Computed values

| crystal | space group | system | method | remark | result | lab value |
|---|---|---|---|---|---|---|
| TaSiC2 | #156 | - | LDA | - | energy of formation 0.12 eV/atom | - |
| TaZrC2 | #123 | - | r2SCAN | - | energy of formation -0.90 eV/atom | - |
| AlRu2Nb | #225 | pressure: 3 GPa | PET-OMAD-S (machine-learned potential) | without LO-TO splitting | top optical phonon 312 cm-1 | - |
| GaAlSb2 | R3m | - | LDA | - | volume 28.1 Å³/atom | - |
| WZrN | #129 | - | r2SCAN | - | energy of formation -0.23 eV/atom | - |
| TaNbN2 | P-6m2 | - | PBEsol | - | elastic constant C44 244.8 GPa; Poisson's ratio (Hill average) 0.218; longitudinal speed of sound in a polycrystal 7.568 km/s; transverse speed of sound in a polycrystal 4.543 km/s; elastic Debye temperature 680.1 K | - |
| alpha-Ti | #194 | pressure: 6 GPa | PBEsol | - | density of states within about 0.2 eV of the Fermi level 1.016 states/eV per atom; mean Fermi velocity 2.657 10⁵ m/s; Drude plasma energy (mean over directions) 4.101 eV; Drude plasma energy (in the basal plane) 4.051 eV; Drude plasma energy (along c) 4.198 eV; resistivity times mean free path, ρλ (mean over directions) 10.99 10⁻¹⁶ Ω m² | Ti (P63/mmc) at ambient pressure: plasma energy 2.52 eV (Drude fit by eye to infrared optical constants) |
| Cu3Pt | #221 | +1.2% [001] uniaxial strain | RPBE | - | calculated band gap 0.00 eV | unstrained Cu3Pt (ordered L1_2, Pm-3m): band gap 0 eV (metallic, no gap) |